Calculated properties

* ZnMg<sub>3</sub>S<sub>4</sub> (space group C2/m, no. 12): DFT-r2SCAN shortest distance from Zn to its first shell of neighbours 2.552 Å, longest distance from Zn to its first shell of neighbours 2.570 Å
* NbMnCl<sub>6</sub> (space group P-31m, no. 162): rev-vdW-DF2 (remark: doubtful) density of states within about 0.2 eV of the Fermi level 0.255 states/eV per atom, spin polarisation near the Fermi level -91.48 %
* WP (space group P-6m2, no. 187), -3% equibiaxial strain in (0001): DFT-PBE volume 14 Å³ per atom; vs observed: unstrained WP (Pnma): volume = 14.39 Å³/atom (diffraction)
* Al<sub>4</sub>RuOs (space group C2/m, no. 12), shear strain of +1.2% between the [010] and [100] directions: DFT-PBEsol lowest optical phonon at the zone centre (negative if imaginary) 131.6 cm⁻¹
* MoVTa (space group P3m1, no. 156): DFT-PBE calculated band gap 0.0 eV
* Sb4S3Te3, sheet, +1% biaxial strain in its plane: PBE+D3(BJ) (remark: doubtful) ionization energy 6.0 eV
* h-MgO (space group P6<sub>3</sub>/mmc, no. 194), uniaxially strained by +0.75% along [0001]: DFT-PBE (remark: without LO-TO splitting) highest zone-center phonon 518 cm⁻¹; vs observed: unstrained MgO (rocksalt, Fm-3m): highest zone-centre phonon = 401 cm⁻¹ (powder, IR absorption)
* Al<sub>4</sub>PAs<sub>2</sub>Sb (space group Cm, no. 8): PET-MAD-S 1.6+D3(BJ) (machine-learned potential) lowest optical phonon at the zone centre (negative if imaginary) 64.82 cm⁻¹
* Sc<sub>2</sub>CsP<sub>2</sub> (space group I4/mmm, no. 139): MACE-MPA-0 (machine-learned potential) (remark: doubtful: it relaxed to a cell whose proportions differ from the given one's by over 8%) elastic constant C44 8.25 GPa, Poisson's ratio (Hill average) 0.303, longitudinal speed of sound in a polycrystal 3.801 km/s, transverse speed of sound in a polycrystal 2.020 km/s, elastic Debye temperature 217.0 K
* Be3ZnS3Se (space group R3m): DFT-r2SCAN elastic Debye temperature 513.5 K
* GaAlCu<sub>2</sub>O<sub>4</sub> (space group P-3m1, no. 164): rSCAN calculated smallest direct gap 2.524 eV
* Sn<sub>2</sub>HfSiO<sub>8</sub> (space group Cmm2, no. 35): DFT-PBEsol static dielectric constant 15